In5N2Sb3 (Imm2) / PBEsol / near-Fermi-level density of states (DOS, window half-width ≈ 0.2 eV) 0.268 states/eV per atom
MgAgZn2Te4 (Ama2), on the lattice of MgAgZn2Se4 / rev-vdW-DF2 / near-Fermi-level density of states (DOS, window half-width ≈ 0.4 eV) 0.282 states/eV per atom
FeNi5 (P4/mmm) / HSE06 / near-Fermi-level density of states (DOS, window half-width ≈ 0.2 eV) 0.419 states/eV per atom / spin polarisation in the vicinity of the Fermi level -51.97 % / highest spin moment of any atom 3.155 μ_B
BaNiS3 (P63/mmc) / LDA (remark: doubtful: it includes the strain energy of another functional's geometry) / enthalpy of formation -1.2 eV atom⁻¹
K2FeO2F4 (C2/m) / HSE06 / density 3.080 g cm⁻³ / cell angle beta (conventional cell) 90.65 deg
Ti2NbAl5 (I4/mmm) / PET-OMat-S (machine-learned potential) / arithmetic mean of the Voigt and Reuss shear moduli 70.41 GPa / Hill Young's modulus EH 176.3 GPa / second-order elastic constant C11 176.6 GPa / second-order elastic constant C12 80.81 GPa / second-order elastic constant C13 92.96 GPa / second-order elastic constant C33 180.0 GPa
NbRe3Se6Te2 (P3m1) / LDA / near-Fermi-level density of states (DOS, window half-width ≈ 0.4 eV) 0.791 states/eV per atom
In2Ga2BAs5 (C2) / PET-OMAD-S+D3(BJ) (machine-learned potential) / B0 73 GPa
NbMo2Ge2Si4 (Fmm2) / PBEsol / enthalpy of formation -0.5 eV atom⁻¹
BaPb2Te3 (P-3m1) / vdW-DF2 / second-order elastic constant C13 25.86 GPa / second-order elastic constant C33 49.06 GPa / second-order elastic constant C44 28.11 GPa / Poisson's ratio (Voigt–Reuss–Hill average) 0.264 / aggregate compressional wave velocity VP 3.050 km s⁻¹ / transverse acoustic velocity vT in polycrystalline form 1.726 km s⁻¹
HfTiSn4Al6 (I-42m) / PBEsol / enthalpy of formation -0.2 eV atom⁻¹
O3-lithium chromium oxide, uniaxial strain ε = +1.6% along [0001] / r2SCAN (remark: not the ground state) / harmonic mean of the directional hole effective masses 3.586 m₀ / highest spin moment of any atom 2.871 μ_B / strain energy Es 1.197 meV atom⁻¹ / longitudinal stress in uniaxial tension (+) or compression (−) 3.148 GPa [measured: unstrained LiCrO2 (R-3m): ordered moment 2.68 μB (for Cr, give or take 0.13)]
Mg4Pt2PdZn (R-3m) / HISS / near-Fermi-level density of states (DOS, window half-width ≈ 0.2 eV) 0.264 states/eV per atom
Li2CdSiS2Se2 (C2) / DD-PBE0 / calculated band gap Eg 3.6 eV
Ir2Sn2SeS (Pc), biaxially strained by -2.4% in the (010) plane / SevenNet-0 (machine-learned potential) / strain energy Es 9.663 meV atom⁻¹ / direction-averaged in-plane stress σip (positive for tension) -3.321 GPa
cubic Mn3Ga (Fm-3m), pressure: 6 GPa / r2SCAN / calculated band gap Eg 0.0 eV [measured: Mn3Ga (tetragonal DO22, I4/mmm) at ambient pressure: band gap 0 eV (a metal, no gap)]
Ge8H24N6NiO4 (P-1) / mBEEF (remark: doubtful: it includes the strain energy of another functional's geometry) / enthalpy of formation -0.1 eV atom⁻¹
La3RhPd2Ga3 (P-62m) / HISS+SOC / near-Fermi-level density of states (DOS, window half-width ≈ 0.2 eV) 0.422 states/eV per atom
BaAg2MnS4 (I222) / SevenNet-0 (machine-learned potential) (remark: doubtful: it relaxed to a cell whose proportions differ from the given one's by over 8%) / arithmetic mean of the Voigt and Reuss shear moduli 11.49 GPa / Hill Young's modulus EH 31.06 GPa / Poisson's ratio (Voigt–Reuss–Hill average) 0.352 / aggregate compressional wave velocity VP 3.239 km s⁻¹ / transverse acoustic velocity vT in polycrystalline form 1.548 km s⁻¹ / Debye temperature from elastic wave velocities 181.7 K
Fe5CoSi2 (P-4m2) / PBEsol / net magnetization 1.1 Bohr magnetons per atom
C18H8N4O2 (C2/m), pressure: 2 GPa / r²SCAN+D3(BJ) / atomic volume 9 Å³/atom [measured: C18H8N4O2 (C2/m) at ambient pressure: volume 10.04 Å³/atom (296 K, diffraction)]
indium nitride, biaxially strained by +0.75% in the (0001) plane / GFN1-xTB (tight binding) / lowest zone-center optical phonon frequency (negative if imaginary) 67.60 1/cm
Fe5Pt4Ni (P4/mmm) / r2SCAN / lattice parameter along the a axis 2.701 angstrom / cell length c 18.39 angstrom / density 13.85 g cm⁻³ / average nearest-neighbor distance ⟨dNN⟩ 2.634 angstrom
FrMnAs (P4/nmm) / PBEsol / enthalpy of formation -0.3 eV atom⁻¹
Nb3W4Mo (I4/mmm), I4/mmm order with 50% unlike pairs / PBEsol / near-Fermi-level density of states (DOS, window half-width ≈ 0.4 eV) 0.517 states/eV per atom / ΔE vs. P4/mmm order -1.877 meV atom⁻¹
MoAl5 (P6322) / PET-MAD-S 1.6 (machine-learned potential) / energy relative to the P321 phase -0.46 meV atom⁻¹
ThCr2Si2-type SmCo2P2, uniaxial strain ε = -0.8% along [001] / PBEsol / net magnetization 1.4 Bohr magnetons per atom
ScPt2Ni (I4/mmm) / rev-vdW-DF2 / enthalpy of formation -0.8 eV atom⁻¹
Mn5In2Al (I4/mmm) / v2-sregTM / net magnetization 1.3 Bohr magnetons per atom
Ba5As2OSe (P4/mmm) / r2SCAN / second-order elastic constant C33 75.18 GPa / second-order elastic constant C44 19.54 GPa / Poisson's ratio (Voigt–Reuss–Hill average) 0.256 / aggregate compressional wave velocity VP 3.771 km s⁻¹ / transverse acoustic velocity vT in polycrystalline form 2.161 km s⁻¹ / Debye temperature from elastic wave velocities 219.2 K
VPd2Au (Cmcm) / PBEsol (remark: not the ground state) / atomic volume 15 Å³/atom
MgZn5O6 (C222), +1.6% biaxial strain in the (010) plane / r2SCAN / calculated band gap Eg 1.5 eV